Simulation summary

Ti2Ni3Cu3 (R32) by EAM (force field) => C44 42.11 GPa, Poisson's ratio ν_H in the Hill approximation 0.417, longitudinal sound velocity v_l (polycrystalline) 4.247 km/s, transverse wave speed c_T in a polycrystalline solid 1.605 km/s, Debye temperature Θ_D from the average sound velocity 229.5 K
Pt (Fm-3m) by r2SCAN => C44 59.59 GPa, Poisson's ratio ν_H in the Hill approximation 0.410, longitudinal sound velocity v_l (polycrystalline) 4.035 km/s, transverse wave speed c_T in a polycrystalline solid 1.578 km/s, Debye temperature Θ_D from the average sound velocity 214.4 K [lab value: C44 76.5 GPa (single crystal, 300 K), Poisson's ratio 0.39, longitudinal speed of sound 3.96 km/s (polycrystal, 293 K), transverse speed of sound 1.76 km/s (polycrystal), Debye temperature 240 K (calorimetric, low-temperature limit)]
LaCdSbS (R-3m) by MACE-MPA-0 (machine-learned potential) => C44 6.41 GPa, Poisson's ratio ν_H in the Hill approximation 0.402, longitudinal sound velocity v_l (polycrystalline) 3.219 km/s, transverse wave speed c_T in a polycrystalline solid 1.304 km/s, Debye temperature Θ_D from the average sound velocity 143.1 K
Ca3PBrCl2 (P4/mmm) by PET-MAD-S 1.6+D3(BJ) (machine-learned potential) => C44 22.56 GPa, Poisson's ratio ν_H in the Hill approximation 0.213, longitudinal sound velocity v_l (polycrystalline) 5.495 km/s, transverse wave speed c_T in a polycrystalline solid 3.319 km/s, Debye temperature Θ_D from the average sound velocity 365.8 K
PoPBr (P3m1) by rev-vdW-DF2 => C44 31.08 GPa, Poisson's ratio ν_H in the Hill approximation 0.280, longitudinal sound velocity v_l (polycrystalline) 3.525 km/s, transverse wave speed c_T in a polycrystalline solid 1.949 km/s, Debye temperature Θ_D from the average sound velocity 214.7 K
V2Co (P-3m1) by PET-OMat-S (machine-learned potential) => C44 62.64 GPa, Poisson's ratio ν_H in the Hill approximation 0.331, longitudinal sound velocity v_l (polycrystalline) 6.078 km/s, transverse wave speed c_T in a polycrystalline solid 3.054 km/s, Debye temperature Θ_D from the average sound velocity 441.1 K
AuZn2Sn (P4/mmm) by LDA => C44 2.97 GPa
La3CuTiS7 (P6_3) by SevenNet-0 (machine-learned potential) => C44 23.23 GPa, Poisson's ratio ν_H in the Hill approximation 0.324, longitudinal sound velocity v_l (polycrystalline) 4.222 km/s, transverse wave speed c_T in a polycrystalline solid 2.152 km/s, Debye temperature Θ_D from the average sound velocity 252.0 K